Simulation summary

crystal, space group, system, functional, remark, result, experiment
SnSi₃Ge₄, #24, -, DFT-r2SCAN, -, volume 22.9 Å³/atom, -
Al₃PAs₂, #44, -, DFT-r2SCAN, -, hole mass (harmonic mean over directions) 0.294 m_e, -
IrO₂, #136, -1% strain applied along the [001] axis, MACE-MPA-0 (machine-learned potential), -, "energy relative to the unstrained cell 1.184 meV/atom; uniaxial stress, positive in tension -3.387 GPa", -
Ga₃Al₂N₅, #119, "[001] axis strained by +1.5%, remaining dimensions unchanged", DFT-PBE, -, "hole mass (harmonic mean over directions) 0.490 m_e; energy relative to the unstrained cell 1.960 meV/atom; uniaxial stress, positive in tension 3.855 GPa", -
KNbS₃, #160, -, MACE-MPA-0 (machine-learned potential), without LO-TO splitting, top optical phonon 363 cm-1, -
BN, #187, "[112̄0] axis strained by +1%, remaining dimensions unchanged", LDA (VWN), -, computed band gap 4.12 eV, unstrained BN (P-6m2): optical gap 6.04 eV (deep-UV cryogenic micro-photoluminescence of the exciton)
CdI2-type HfSe₂, -, strained +0.75% in shear between [112̄0] and [0001], GW (G₀W₀@PBE), -, computed band gap 0.92 eV, "unstrained HfSe2 (1T octahedral layered, P-3m1): band gap 1.13 eV"
AlBPSb, #160, -, HSE06@PBE, -, computed smallest direct gap 2.113 eV, -
NbAs, #109, +2.4% strain applied along the [001] axis, SevenNet-l3i5 (machine-learned potential), without LO-TO splitting, top optical phonon 241 cm-1, "NbAs (I41md): highest zone-centre phonon 268 cm⁻¹ (at room temperature, by Raman spectroscopy, on a single crystal)"
Mo₄S₅Se₃, #8, (100)-plane biaxial strain: -3.6%, PBE+D3(BJ), -, "hole mass (harmonic mean over directions) 1.101 m_e; energy relative to the unstrained cell 41.53 meV/atom; mean in-plane stress, positive in tension -10.61 GPa", -
Ge₄S₅Te₃, #8, -, PET-OMat-S (machine-learned potential), doubtful: it relaxed to a cell whose proportions differ from the given one's by over 8%, energy of formation -0.06 eV/atom, -
SrHf₃O₆, #123, -, PBEsol+U, -, density of states within about 0.2 eV of the Fermi level 0.501 states/eV per atom, -
ZnIn₂GeO₆, #187, -, MACE-MPA-0 (machine-learned potential), -, volume 12.5 Å³/atom, -
rock-salt MgS, #225, -, DFT-PBEsol, -, computed smallest direct gap 3.710 eV, -
Li2Sr6SbAsO12, R-3, -0.8% biaxial strain in the (11-20) plane, DFT-PBEsol, -, "energy relative to the unstrained cell 1.111 meV/atom; mean in-plane stress, positive in tension -1.630 GPa", -
FeSi-type RuSi, #198, (001)-plane biaxial strain: -1.5%, DFT-PBEsol, -, "energy relative to the unstrained cell 6.063 meV/atom; mean in-plane stress, positive in tension -5.000 GPa", -
Y2CdO4, I4/mmm, at 4 GPa, DFT-PBEsol, -, computed band gap 0.00 eV, -
wurtzite MgTe, -, (0001)-plane biaxial strain: +1%, DFT-PBE, -, volume 34.9 Å³/atom, unstrained MgTe (P63mc): volume 32.42 Å³/atom (diffraction)
Fe₆HgO₈, #225, -, DFT-r2SCAN, -, "computed gap between filled and empty bands at the mesh's k-points, which can be wider than the band gap (0 if under 0.1 eV) 0.00 eV", -
In3P2As, C222, -, PET-OMat-S (machine-learned potential), -, shear modulus (Hill average) 29.15 GPa; Young's modulus (Hill average) 74.12 GPa; highest zone-centre vibration of the computed cell 304.7 cm⁻¹; energy relative to the I-4m2 order -0.154 meV/atom, -
L12 Pt₃Ag, #221, (110)-plane biaxial strain: +1.5%, DFT-r2SCAN, -, lowest optical phonon at the zone centre (negative if imaginary) 113.6 cm⁻¹, -
SbVS₄, #194, antiferromagnetic order between adjacent (0001) planes, vdW-DF-cx, -, density of states within about 0.4 eV of the Fermi level 0.603 states/eV per atom; largest spin moment on one atom 0.991 μB, -
HfTi₃N₄, #221, -, DFT-r2SCAN, -, volume 10.1 Å³/atom, -
Hf2CoPt3Si4, P-4m2, +3% biaxial strain in the (001) plane, DFT-PBE, -, strain normal to the (001) plane -3.250 %, -
TiSn₄S₈Se₂, #156, -, rev-vdW-DF2, doubtful: the gap is so narrow that the bands may be inverted, hole mass (harmonic mean over directions) 0.568 m_e, -
La2Ge, P63/mmc, -, PET-OMat-S (machine-learned potential), -, lowest optical phonon at the zone centre (negative if imaginary) 55.18 cm⁻¹, -
TaNb₂N₃, #12, at p = 10 GPa, DFT (LDA), -, density of states within about 0.4 eV of the Fermi level 0.382 states/eV per atom, -
In₄AlGa₃N₇As, #6, -, DFT-PBE, -, mean distance from the As site to its 4 nearest neighbours 2.431 Å, -
FeIr₂Ni₄Ge, #123, (100)-plane biaxial strain: -1%, MACE-MPA-0 (machine-learned potential), -, volume 12.2 Å³/atom, -
Ni₃Pt, #166, lattice fixed to that of Ni₃Fe, DFT-PBEsol, -, density of states within about 0.2 eV of the Fermi level 1.467 states/eV per atom; mean Fermi velocity 2.920 10⁵ m/s; spin polarisation near the Fermi level -71.24 %; largest spin moment on one atom 0.623 μB; Drude plasma energy (mean over directions) 7.232 eV; Drude plasma energy (in the basal plane) 7.588 eV, -
RbAgS, #129, -, PBEsol+D3(BJ), -, elastic constant C13 31.17 GPa; elastic constant C33 66.99 GPa; elastic constant C44 12.51 GPa; Poisson's ratio (Hill average) 0.314; longitudinal speed of sound in a polycrystal 3.455 km/s; transverse speed of sound in a polycrystal 1.799 km/s, -
Mn2As, P4/nmm, +2.4% uniaxial strain along [110], DFT-PBEsol, -, net moment 1.64 μB/atom, -